DFT results

Calculations on tetragonal PbO2 (I41/amd) (+1.5% (100) biaxial strain) with DFT-r2SCAN yield an average volume per atom of 16.3 Å³/atom. Experiment gives unstrained PbO2 (P42/mnm) a volume of 13.88 Å³/atom (diffraction). With DFT-r2SCAN, we obtain for trigonal MgCd7O8 (P3m1) an average volume per atom of 15.6 Å³/atom. Calculations on Sc6O (P-31m) with r²SCAN+D3(BJ)-ATM yield an average volume per atom of 20.7 Å³/atom. With DFT-r2SCAN, we obtain for rhombohedral BaBiO3 (R-3) (+0.75% (11-20) biaxial strain) an average volume per atom of 16.6 Å³/atom. Experiment gives unstrained BaBiO3 (R-3) a volume of 16.52 Å³/atom (diffraction). With PET-OMat-S (machine-learned potential), we obtain for triclinic LiRuCl6 (P-1) an average volume per atom of 23.9 Å³/atom. Calculations on orthorhombic MgAl (Cmcm) with DFT (LDA) yield an average volume per atom of 18.8 Å³/atom. With DFT-r2SCAN, we obtain for cubic Cu7Si (Fm-3m) (uniaxial strain ε = -1% along [110]) an average volume per atom of 11.5 Å³/atom. Calculations on tetragonal ScZrTi2As2 (I4mm) with DFT-HSE06 yield an average volume per atom of 17.6 Å³/atom.